DFT results

DFT-PBEsol gives Fe₅Mn₃ in Cmm2 (under 12 GPa pressure) a lattice parameter a of 2.727 Å, a unit cell dimension b of 3.853 Å, a c lattice constant of 15.59 Å, a ρ of 9.006 g cm⁻³ and an average nearest-neighbor distance of 2.355 Å.

In experiments on O4SnSr2 (Cmce), the optical gap is 4.6 eV (roughly, at an unstated temperature, by optical absorption). GW (G₀W₀@PBE) gives K2NiF4-type O₄SnSr₂ in I4/mmm a theoretical direct band gap of 4.970 eV.

PET-OMat-S (machine-learned potential) predicts that Co4Ni3Cu in Pmmm (+3% uniaxial strain along [010], other dimensions held) has an E_strained − E_unstrained of 7.827 meV atom⁻¹ and a tension-positive uniaxial stress of 7.495 GPa.

DFT-PBEsol predicts that a free-standing 2D crystal of Cl₆MnNi₂ has a lattice parameter a of 3.479 Å, a unit cell dimension b of 18.09 Å, an average nearest-neighbor distance of 2.378 Å and a thickness d from the bottommost to the topmost atom of 2.772 Å.

MACE-MPA-0 (machine-learned potential) predicts that Ge3Si5C4 in Pm (+2.4% biaxial strain in the (100) plane) (remark: doubtful: it relaxed to a cell whose proportions differ from the given one's by over 8%) has an E_strained − E_unstrained of 5.671 meV atom⁻¹ and an average of the two in-plane principal stresses (tension taken as positive) of 2.784 GPa.

DFT-PBEsol gives NiSbZn in F4̄3m (ε_[111] = +0.5%, uniaxial) an atomic volume of 17 Å^3/atom.

HSE06@PBE gives BaO₆SnSrZr in P4/mmm a theoretical direct band gap of 3.954 eV.

MACE-MPA-0 (machine-learned potential) predicts that Ge7C in P3m1 (remark: without LO-TO splitting) has a maximum zone-center phonon frequency (no LO-TO splitting) of 474 cm^-1.

DFT-HSE06 predicts that a free-standing 2D crystal of In₂SSeTe (remark: doubtful: this k-mesh is coarse for a metal) has a WF of 5.8 eV.

DFT-HSE06 predicts that As₄Si₃ in P4̄3m (with the lattice vectors of Ge₃As₄) has a theoretical bandgap energy of 1.0 eV.

DFT-PBE predicts that ordered Mg₀.₅Zn₀.₅Te in P3m1 ((0001) plane strained biaxially by -1%) has an E_strained − E_unstrained of 1.541 meV atom⁻¹ and an average of the two in-plane principal stresses (tension taken as positive) of -0.750 GPa.

GW (G₀W₀@PBE) predicts that N₂SiZn in P3m1 (under 3 GPa pressure) has a theoretical bandgap energy of 1.9 eV.

DFT-PBE gives AlCu in P1̄ (uniaxially strained by +2% along [001], zero transverse strain) an electronic density of states near the Fermi level (within about 0.2 eV) of 0.229 states/eV per atom, an E_strained − E_unstrained of 3.570 meV atom⁻¹ and a tension-positive uniaxial stress of 4.027 GPa.

DFT-PBEsol predicts that P₂PbRu in R3m (under 4 GPa pressure) has an atomic volume of 21 Å^3/atom.

DFT-PBE gives CMoNNb in P3m1 ((0001) plane strained biaxially by -1.2%) an atomic volume of 11 Å^3/atom.

DFT-PBEsol predicts that C₂LaNi in Amm2 has an atomic volume of 13 Å^3/atom.

DFT-r2SCAN predicts that rosiaite-type O₆PbSb₂ (under 3 GPa pressure) has a theoretical direct band gap of 2.875 eV.

EAM (force field) gives Fe2CoPd in P4/mmm (-1.2% biaxial strain in the (001) plane) an E_strained − E_unstrained of 0.415 meV atom⁻¹ and an average of the two in-plane principal stresses (tension taken as positive) of -0.516 GPa.

DFT (LDA) gives O₆Pb₂SnZr in Pmm2 (with the lattice vectors of Pb₂ZrTiO₆) a theoretical direct band gap of 2.605 eV.

DFT-PBE predicts that a free-standing 2D crystal of MoSe₄Zr has an average nearest-neighbor distance of 2.594 Å, a thickness d from the bottommost to the topmost atom of 3.468 Å, a lattice parameter a of 3.480 Å, a unit cell dimension b of 6.108 Å and a ⟨d⟩ from the Zr site to its 6 NNs of 2.689 Å.

PBE+U predicts that Na4CoAl2O6 in Pnnm has an atomic volume of 15 Å^3/atom.

DFT-r2SCAN predicts that CW₂ in P3̄1m ((0001) plane strained biaxially by -0.75%) has an atomic volume of 12 Å^3/atom.

AM05 gives SrNi2Ge2 in I4/mmm an electronic density of states near the Fermi level (within about 0.2 eV) of 0.648 states/eV per atom.

SevenNet-l3i5 (machine-learned potential) gives MgAgZnSb in F-43m an atomic volume of 21 Å^3/atom.

In experiments on WP2 (C2/m), the volume is 14.60 Å³/atom (diffraction). DFT-PBEsol gives WP2 in C2/m an atomic volume of 14 Å^3/atom.

LAK gives MoTa₂W₂ in I4mm ((001) plane strained biaxially by +3%) an electronic density of states near the Fermi level (within about 0.2 eV) of 0.554 states/eV per atom.

Measurements on NaSi (C2/c) find a = 12.17, b = 6.55, c = 11.15 Å (powder XRD, on the paper's own axes). DFT-PBEsol predicts that NaSi in C2/c ((001) plane strained biaxially by +1.6%) has a lattice parameter a of 12.07 Å, a unit cell dimension b of 6.487 Å, a c lattice constant of 10.89 Å, a ρ of 1.810 g cm⁻³, an average nearest-neighbor distance of 2.656 Å and a minimum first-shell distance around Si of 2.390 Å.

When Cd0.5Zn0.5S0.5Se0.5 (wurtzite, P63mc) is measured, the band gap is 2.43 eV (film, 300 K, optical transmission). DFT (LDA) gives CdZnSSe in P3m1 a theoretical direct band gap of 0.977 eV.

HSE06@PBE predicts that KLiTaNbO6 in R3 has a theoretical bandgap energy of 4.7 eV.

Experiment gives S2Ti (C2/m) a volume of 39.12 Å³/atom (diffraction). DFT-PBEsol gives c-S₂Ti an atomic volume of 19 Å^3/atom.

WC predicts that ScInN2 in R-3m (+1.5% biaxial strain in the (0001) plane, other dimensions held) has a theoretical bandgap energy of 1.9 eV.

DFT-PBEsol gives AlGa₂N₃ in Cm ((100) plane strained biaxially by +3%) a hole eff. mass (directional harmonic avg.) of 0.484 m_e, an E_strained − E_unstrained of 21.41 meV atom⁻¹ and an average of the two in-plane principal stresses (tension taken as positive) of 10.13 GPa.